Calculated properties

formula & space group & case & theory & result & observed \\
\hline
carborundum & P2$_{1}$/m & at 2.5 GPa & DFT-PBEsol & density of states within about 0.2 eV of the Fermi level 0.143 states/eV per atom & - \\
Ga4NPAs2 & P3m1 & - & DFT (LDA) & density of states within about 0.2 eV of the Fermi level 0.073 states/eV per atom & - \\
CsTaF6 & R-3m & - & DFT-HSE06 & theoretical band gap 8.6 eV & - \\
barium silver copper arsenide (BaAgCuAs$_{2}$) & P4/nmm & - & DFT-r2SCAN & density 7.094 g/cm³; mean distance to the nearest neighbour 2.745 Å; lattice constant a 4.534 Å; lattice constant c 10.44 Å; mean distance from the As site to its first shell of neighbours 2.631 Å & - \\
strontium bismuth oxide (SrBi$_{2}$O$_{6}$) & P$\bar{3}$1m & +1% uniaxial deformation along [11$\bar{2}$0] & MS1 & volume 17 Å³ per atom & unstrained SrBi2O6 (P-31m): volume 15.77 Å³/atom (diffraction) \\
X2-Sc2SiO5 & C2/c & -0.75% biaxial strain in the (001) plane & DFT-PBEsol & energy relative to the unstrained cell 1.176 meV/atom; mean in-plane stress, positive in tension -2.051 GPa & - \\
ScNiO3 & R3c & - & HSE12s & net moment 0.2 μB per atom & - \\
indium gallium phosphide (InGaP$_{2}$) & R3m & R3m site ordering, fraction of unlike pairs = 38% & DFT-r2SCAN & volume 23 Å³ per atom & - \\